| crystal | symmetry | method | theoretical Eg [eV] | measured |
|---|---|---|---|---|
| cubic Lu2Ge2O7 | - | DD-r2SCANH with spin-orbit coupling | 6.5 | - |
| tetragonal SrHI | P4/nmm, No. 129 | DFT-HSE06 | 4.3 | - |
| monoclinic Na6O4 | C2/m, No. 12 | r2SCAN+rVV10 | 2.6 | - |
| rhombohedral Ba2SbI | R-3m, No. 166 | DFT-HSE06 | 1.5 | - |
| orthorhombic InZnCsCl4 | Pnma, No. 62 | an optimally tuned hybrid with spin-orbit coupling | 6.0 | - |
| cubic BaRa | Pm-3m, No. 221 | DFT-r2SCAN | 0.0 | - |
| spinel Ga2CdO4 | - | evGW0 | 3.9 | band gap = 3.5 eV (powder, diffuse reflectance) |
| tetragonal AlGdEuO4 | I4mm, No. 107 | DFT-r2SCAN | 0.0 | - |
| IrSbSe | Pmn21 | DFT-HSE06 | 0.9 | - |
| orthorhombic Sb2O5C | C2221, No. 20 | DFT-HSE06 | 3.4 | - |
| tetragonal MoBa2O5 | P4mm, No. 99 | DFT-HSE06 | 3.9 | - |
| monoclinic TiLiNaS3 | Cm, No. 8 | GW (G₀W₀@r2SCAN) | 2.6 | - |